DFT results

| compound | symmetry | experimental value | method | calculated band gap [eV] |
|---|---|---|---|---|
| Hf<sub>5</sub>O<sub>9</sub>S | P2<sub>1</sub>/c, No. 14 | - | HSE06 | 3.28 |
| FeTi<sub>15</sub>O<sub>32</sub> (iron titanium oxide) | I-4m2, No. 119 | - | r²SCAN+U | 0.76 |
| TaNbO<sub>5</sub> (tantalum niobium oxide) | Cm, No. 8 | - | HSE06 | 3.62 |
| K<sub>2</sub>Mg<sub>2</sub>BiSb (potassium magnesium bismuth antimonide) | P4mm, No. 99 | - | r2SCAN | 1.40 |
| Cu2CdSiS4 | Pnma | Cu2CdSiS4 (Pmn21): band gap 2.52 eV (powder, UV/Vis/NIR diffuse reflectance) | HSE06 | 2.17 |
| Ac3AlTe6 | P21212 | - | HSE06 | 1.09 |
| Li<sub>5</sub>IrPd<sub>4</sub>In<sub>6</sub> intermetallic | F-43m, No. 216 | - | HSE06 | 0.00 |
| LiCu<sub>3</sub>AlSbO<sub>6</sub> | C2/c, No. 15 | - | HSE06 | 2.50 |
| Na<sub>4</sub>Ag<sub>2</sub>FeCl<sub>8</sub> (sodium silver iron chloride) | I4/mmm, No. 139 | - | HSE06 | 3.15 |
| germanium monotelluride (GeTe) | Pnma, No. 62 | GeTe (amorphous): optical gap 0.52 eV (298 K, photon energy where absorption coefficient is 100 cm-1) | HSE06 | 0.54 |
| Ca3Zn3Te2O12 | Ia-3d | - | HSE06 | 4.30 |
| KNaPtSiTe<sub>4</sub> | I4/mcm, No. 140 | - | r²SCAN+rVV10 | 1.09 |